First-principles data

formula  symmetry  system  experimental value  functional  remark  result
CdHgZnS3  P21  (100) surface, 12.0 Å film  -  HISS  -  calculated smallest direct gap 2.792 eV
monoclinic GeSi₂C₃  Cm  Sb at the Si position (3-fold site), 1 of 12 replaced  -  GGA-PBEsol  -  substitution energy 3.20 eV
cubic MgCu₂In  Fm3̄m  -  -  PET-OMat-S (machine-learned potential)  without LO-TO splitting  highest zone-center phonon frequency 238 cm⁻¹
Ti2InN  P63/mmc  (11-20) surface, 4.6 Å film  -  r²SCAN  -  work function 3.78 eV
orthorhombic Rb₂PdF₃Br(110) slab  Amm2  5.4 Å thick film  -  HISS  doubtful: the cells may differ in a second way, such as a distortion that only some of them made, so their differences needn't come from the stated change  ionization potential 6.56 eV
hexagonal HfZrNbN₃  P6̄m2  neutral N-site vacancy (next to 3 Nb and 3 Zr), 48-atom cell, chemical potentials of the pure elements  -  GGA-PBEsol  -  formation energy 3.31 eV
tetragonal Ti₅Se₄  I4/m  Te at the Se position, 1 of 12 replaced  -  LDA  doubtful: it includes the strain energy of another functional's geometry  substitution energy 1.13 eV
tetragonal RbMnAs  P4/nmm  -  ordered moment 4.05 μB (powder, for Mn, 10.6 K, neutron diffraction)  HSE06  -  density of states within about 0.4 eV of the Fermi level 0.237 states/eV per atom; largest spin moment on one atom 4.098 μB
monoclinic Mn₂Fe₃Pd(010) slab  C2/m  5.3 Å thick film  -  r²SCAN  -  density of states within about 0.2 eV of the Fermi level 0.752 states/eV per atom; spin polarisation near the Fermi level -67.24 %; largest spin moment on one atom 3.888 μB
triclinic Ca₂CrN₃(100) slab  P1̄  9.4 Å thick film  -  TASK  -  electron affinity 1.05 eV
orthorhombic Au₄ZnGe(010) slab  Fddd  11.3 Å thick film  -  LDA  -  work function 5.03 eV
tetragonal ordered TiIn₀.₅Ga₀.₅  P4/mmm  -  -  r²SCAN  -  lattice constant a 2.900 Å; lattice constant c 8.172 Å
monoclinic SrRuCuO₅  C2/c  neutral antisite Ru on the Cu sublattice, supercell size: 32 atoms  -  optPBE-vdW  -  density of states within about 0.4 eV of the Fermi level 0.675 states/eV per atom
Sc2NbZn  P4/mmm  neutral Sc-on-Nb antisite, 32-atom cell  -  r²SCAN  -  density of states within about 0.4 eV of the Fermi level 0.863 states/eV per atom
tetragonal AgHg₂AlSe₄(100) slab  I4̄2m  15.0 Å thick film  -  GGA-PBEsol  -  electron affinity 5.14 eV
rhombohedral Li₇TaO₆  R3  -  -  DD-RSH-CAM  -  calculated widest gap near the Fermi level 8.262 eV; calculated gap between filled and empty levels 8.262 eV
monoclinic Co₂AsPS₂  Pm  -  -  GGA-PBEsol  -  volume 13.7 Å³ per atom
chalcopyrite-type BeSiP₂  -  -  -  r2SCAN+D4  -  formation energy -0.47 eV per atom
ScHfAu4  C2/m  (010) surface, 8.8 Å film  -  GGA-PBEsol  -  work function 4.16 eV
tetragonal Ba₂HfNbO₆  I4/mmm  P at the O position, 1 of 18 replaced  -  GGA-PBEsol  -  density of states within about 0.4 eV of the Fermi level 0.193 states/eV per atom
BiIn₃Te₆  -  2D sheet  -  HISS  -  electron affinity 4.26 eV
trigonal NbVP  P31m  -  -  PBEsol+DMFT  -  largest lasting moment of a d shell in the paramagnet 0.180 μB; largest instantaneous moment of a d shell 1.852 μB
hexagonal Ti₄GaAlN₂  P6̄m2  neutral Ti-site vacancy (site 1 of 2), supercell size: 32 atoms  -  LDA  -  density of states within about 0.4 eV of the Fermi level 0.440 states/eV per atom
TiTa6W5  Immm  -  -  r2SCAN+SOC  -  density of states within about 0.4 eV of the Fermi level 0.862 states/eV per atom